DFT results

Crystal & Symmetry & Method & Result & experiment \\
\hline
B2 YMg & Pm$\bar{3}$m, cubic & LAK & cell volume per atom 28 Å³/atom & volume = 27.37 Å³/atom (diffraction) \\
cubic In$_{2}$O$_{3}$ & - & LDA & lattice parameter a 10.061 angstrom & a = 10.117 Å (cubic bixbyite, single crystal, flux-grown) \\
Ba$_{3}$GeS$_{5}$ & Pnma, orthorhombic & PBE0 & lattice parameter a 12.097 angstrom; b 9.568 angstrom; lattice parameter c 8.683 angstrom & a = 12.053, b = 9.55, c = 8.598 Å (296 K, diffraction, on the paper's own axes) \\
B2 ScRu & Pm-3m & B3LYP & cell volume per atom 17 Å³/atom & volume = 16.43 Å³/atom (diffraction) \\
NdScO$_{3}$ & Pnma, orthorhombic & PBE0 & cell volume per atom 13 Å³/atom & volume = 12.91 Å³/atom (diffraction) \\
CuN3 & I41/a & PBEsol & cell volume per atom 13 Å³/atom & - \\
Be3Mn4Si3O12S & P-43n & MS2 & spin moment of manganese 4.00 μB & - \\
hcp Tl & - & LDA & elastic constant C$_{33}$ 67.3 GPa; elastic constant C$_{44}$ 9.3 GPa; elastic constant C$_{66}$ 3.6 GPa & C33 = 52.8 GPa (hexagonal, single crystal, 298 K, adiabatic), C44 = 7.2 GPa (α-Tl, hcp), C66 = 2.7 GPa (hcp, 300 K) \\